formula	symmetry	system	method	result	measured
BN	P6_3/mmc	-	HSE06	theoretical direct gap Eg^dir 5.42 eV	BN (hexagonal layered, P63/mmc): smallest direct gap = 6.36 eV (film, 300 K, photocurrent excitation spectroscopy)
LuOBr	P4/nmm	temperature: 300	Boltzmann equation in PET-MAD, on a structure that the potential relaxed and DFT didn't	κC/(κP + κC) at 300 K (phonon BTE, ML potential) 2.00 %; 4ph share of the total scattering rate of heat-carrying phonons at 300 K (phonon BTE with an ML potential) 11.0 %; thermal-conductivity-weighted median phonon mean free path at 300 K from the BTE with a machine-learning interatomic potential 13.2 nm; 300 K lattice thermal conductivity (LTC) along a from the Peierls–Boltzmann equation using a machine-learned potential 8.67 W/mK; bb component of the lattice thermal conductivity tensor at 300 K (BTE with MLIP force constants) 8.67 W/mK; κph ∥ c (300 K, BTE, ML potential) 0.51 W/mK	-
La5Ge3N	P4/ncc	(112) surface	PBEsol	electron work function 2.29 eV	-
GaAlSb2	R3m	-	HSE06+D3	theoretical direct gap Eg^dir 1.21 eV; density ρ 5.07 g/cm³; energy relative to the most stable decomposition products 4 meV/atom	-
Ba2TaO4	P4/mmm	-	r2SCAN	density ρ 7.70 g/cm³; cohesion energy 6.39 eV per atom; D(EF) 0.22 per eV per atom	-
Cs4VSe4	P4_2/nmc	temperature: 300	Boltzmann equation in r²SCAN	average relative linewidth ⟨Γ/ω⟩ at 300 K from the r2SCAN phonon Boltzmann equation 7.30 %; coherence fraction κC/(κP + κC) at 300 K from r2SCAN BTE calculations 27.00 %	-
Sm6Ni20As13	P-6	-	r²SCAN+rVV10	shear modulus of elasticity 57 GPa; elastic modulus 151 GPa	-
K2FeO3	C2/c	-	r²SCAN+U	formation enthalpy -1.61 eV per atom	-
Li3O	R-3c	-	r2SCAN	density ρ 0.86 g/cm³; energy relative to the most stable decomposition products 218 meV/atom; cohesion energy 3.16 eV per atom; D(EF) 0.23 per eV per atom	-
V6Si4O17	P1	-	r²SCAN+U	density ρ 3.52 g/cm³; energy relative to the most stable decomposition products 21 meV/atom	-
Zn2HfTiN4	Pc	-	a fit to the RPA's screening (on r²SCAN's bands)	inverse screening radius 1.42 Å⁻¹	-
Ag4Mn3O8	R32	-	r²SCAN+U	incompressibility 121 GPa	-
Ir2Sn3	P6_3/mmc	-	r2SCAN	density ρ 11.92 g/cm³; cohesion energy 5.07 eV per atom; D(EF) 0.318 per eV per atom	-
MnBe3	Pm-3m	(111) surface	PBEsol	γ_surf 2.77 J m-2	-
B19 MoIr	-	spin-orbit: if heavy	the Boltzmann equation for a metal (r²SCAN, scaled by Ziman's formula, with PBEsol's spin-orbit correction)	phonon-limited resistivity at 77 K from the Ziman formula (r2SCAN, including any spin-orbit correction) 1.75 μΩ-cm	-
Cd5SeS4	R3m	-	r²SCAN+rVV10	density ρ 4.98 g/cm³; energy relative to the most stable decomposition products 7 meV/atom; cohesion energy 2.93 eV per atom	-